Calculated properties

With BEEF-vdW, we obtain for the mercury zinc telluride Hg₃ZnTe₄ (space group Amm2) a cell volume per atom of 36.2 A^3/atom.

With PBEsol, we obtain for the potassium sodium zinc oxide KNaZn₃O₄ (space group Cm) a cell volume per atom of 13.3 A^3/atom.

Calculations on In6AlP7 (space group I-4m2) with PET-MAD-S 1.6 (machine-learned potential) yield a cell volume per atom of 24.9 A^3/atom.

Calculations on BaOBr (space group C2/m) with HSE06+D3 yield a cell volume per atom of 26.3 A^3/atom.

Calculations on CoSi2 (space group P4/mmm) with OFR2 yield a cell volume per atom of 12.3 A^3/atom. In the lab, CoSi2 (Fm-3m) shows a volume of 12.87 Å³/atom (diffraction).

With r²SCAN-L, we obtain for Cd₂Ag₂Cs₂Te₃Se (space group C2) a cell volume per atom of 33.3 A^3/atom.

With LAK, we obtain for Si₅GeSn₄ (space group R3m) (pressure: 4 GPa) a cell volume per atom of 25.6 A^3/atom.

Calculations on AuSbO4 (space group C2/c) with PET-OMAD-S (machine-learned potential) yield a cell volume per atom of 16.6 A^3/atom.

Calculations on CdCsSbCl₆ (space group P312) with r²SCAN+D3(BJ)-ATM yield a cell volume per atom of 35.0 A^3/atom.

Calculations on CdZn3TeSe3 (space group Pm) with Stillinger-Weber (force field) yield a cell volume per atom of 25.4 A^3/atom.

With PBEsol0, we obtain for HgCuNaGeSSe₃ (space group P1) a cell volume per atom of 24.1 A^3/atom.

With N12, we obtain for the lead manganese fluoride PbMnF₆ (space group R-3m) a cell volume per atom of 12.6 A^3/atom.

Calculations on TaNb5N6 (space group P-6) with OFR2 yield a cell volume per atom of 11.4 A^3/atom.

With LDA, we obtain for BaPt2As (space group I-42d) a cell volume per atom of 26.5 A^3/atom.

Calculations on intermetallic MgScPdNi (space group F-43m) with PET-OMat-S (machine-learned potential) yield a cell volume per atom of 16.1 A^3/atom.

With HSE03, we obtain for intermetallic LaAgGa₆ (space group P4/mmm) a cell volume per atom of 20.1 A^3/atom.

With PET-OMat-S (machine-learned potential), we obtain for intermetallic LiHfIrPb (space group F-43m) a cell volume per atom of 17.6 A^3/atom.

With rev-vdW-DF2+U, we obtain for the zinc lead phosphide ZnPbP₂ (space group I-42d) a cell volume per atom of 24.2 A^3/atom.

Calculations on the magnesium beryllium zinc telluride MgBeZn₂Te₄ (space group P3m1) with PBEsol yield a cell volume per atom of 27.7 A^3/atom.

Calculations on the cesium rubidium copper phosphide Cs₃RbCu₂P₂ (space group Pm) with PBEsol yield a cell volume per atom of 30.5 A^3/atom.

Calculations on intermetallic Zr₂RuHg (space group P4/mmm) with PBEsol yield a cell volume per atom of 18.9 A^3/atom.

With r2SCAN, we obtain for Bi₂TeO₆ (space group Ccce) a cell volume per atom of 14.4 A^3/atom.

With r²SCAN+SOC, we obtain for intermetallic Ta₂Al₃In (space group Fmmm) a cell volume per atom of 22.1 A^3/atom.

Calculations on the lanthanum titanium oxide La₄Ti₃O₁₂ (space group R-3) (ε_biax = +1.5% in the (0001) plane) with PBEsol yield a cell volume per atom of 12.3 A^3/atom. Measurements on unstrained La4Ti3O12 (R-3) find a volume of 12.33 Å³/atom (diffraction).